Within r2SCAN meta-GGA, AgHg4O4F (C2/c) is found to have an electronic dielectric permittivity ε_el (r2SCAN meta-GGA) of 5.64.
Within r2SCAN+rVV10, I5PtRb2 (P4/mmm, tetragonal) is found to have a magnetic moment of 0.00 μ_B/atom.
Within r2SCAN meta-GGA, MgMnO4V (Imma, orthorhombic) is found to have an average volume per atom of 10.8 Å³/atom.
BC3La (Pbam, orthorhombic) was studied in GGA-PBE, where its heat of formation equals -0.21 eV atom⁻¹.
Eu2Ta2O7Cl2 (C2/m) was studied in the Hubbard-I limit (on PBEsol, with multiplets scaled to measurement), where its charge transfer energy Δ_CT from the occupied bands to the 4f shell equals 2.9 eV and its lanthanide valence in the Hubbard-I approximation equals 3.
Within r2SCAN+U, MnF3 (Pm-3m) is found to have an average volume per atom of 14.1 Å³/atom. In experiments on MnF3 (C2/c), the volume is 12.55 Å³/atom (diffraction).
Rh2TeZn (Fm-3m, cubic) was studied in r2SCAN meta-GGA, where its mass density equals 10.63 g/cm^3, its cohesive energy of the solid equals 3.79 eV atom⁻¹ and its electronic DOS g(E_F) equals 0.898 per eV per atom.
Within r2SCAN meta-GGA, β-N2SZr2 is found to have a shear modulus μ of 77 GPa and an elastic modulus (E) of 202 GPa.
Co2NbO6 (P-31m) was studied in r2SCAN meta-GGA, where its heat of formation equals -1.81 eV atom⁻¹.
Within HSE06 hybrid DFT, LiMnO4Pd2 (Cccm, orthorhombic) is found to have a calculated smallest valence-to-conduction band separation at the same k-point of 2.94 eV and a mass density of 6.16 g/cm^3.
Within r2SCAN meta-GGA, SrO (P63/mmc) is found to have a calculated band gap of 3.03 eV. As measured, SrO (Fm-3m) has a band gap of 6.0 eV.
Within r2SCAN meta-GGA, Ni7Sn8 (P2/m, monoclinic) is found to have a heat of formation of -0.18 eV atom⁻¹.
Within GGA-PBE, F3FeNiO (Amm2, orthorhombic) is found to have a magnetic moment of 0.00 μ_B/atom.
Within r2SCAN+rVV10, As2Se2Te (Cmc21, orthorhombic) is found to have a mass density of 4.95 g/cm^3, a formation energy with respect to competing phases of 39 meV/atom and a cohesive energy of the solid of 2.86 eV atom⁻¹.
KNaPtTe2 (Pmmn, orthorhombic) was studied in r2SCAN+rVV10, where its magnetic moment equals 0.00 μ_B/atom.
AlEuMgO4 (R3m, rhombohedral) was studied in r2SCAN meta-GGA (remark: the magnetic order is undecided), where its magnetic moment equals 0.86 μ_B/atom.
Within r2SCAN meta-GGA, Li2MgPd3In2 (Pm) is found to have a magnetic moment of 0.00 μ_B/atom.
Within r2SCAN meta-GGA, AlPdPt (Pnma, orthorhombic) is found to have a heat of formation of -0.90 eV atom⁻¹.
Within r2SCAN+U+rVV10, Cs2NbVBr6 (Pmm2) is found to have an average volume per atom of 30.9 Å³/atom.
Rb2S2 (Immm) was studied in HSEsol, where its average volume per atom equals 36.0 Å³/atom. When Rb2S2 (R-3m) is measured, the volume is 39.38 Å³/atom (diffraction).
CCrO3 (C2/c, monoclinic) was studied in r2SCAN+U, where its magnetic moment equals 0.00 μ_B/atom.
TeO2 (P21/c) was studied in r2SCAN+rVV10, where its mass density equals 5.42 g/cm^3, its formation energy with respect to competing phases equals 25 meV/atom and its cohesive energy of the solid equals 3.83 eV atom⁻¹. When TeO2 (P41212) is measured, the cohesive energy is 3.57 eV per atom (heats of formation). When TeO2 (paratellurite, P41212) is measured, the density is 5.99 g/cm³ (298 K).
Within r2SCAN+rVV10, KNaThF6 (P-3) is found to have a heat of formation of -3.90 eV atom⁻¹.
Within r2SCAN meta-GGA, Na2Fe3Cl8 (R-3m) is found to have an average volume per atom of 22.7 Å³/atom.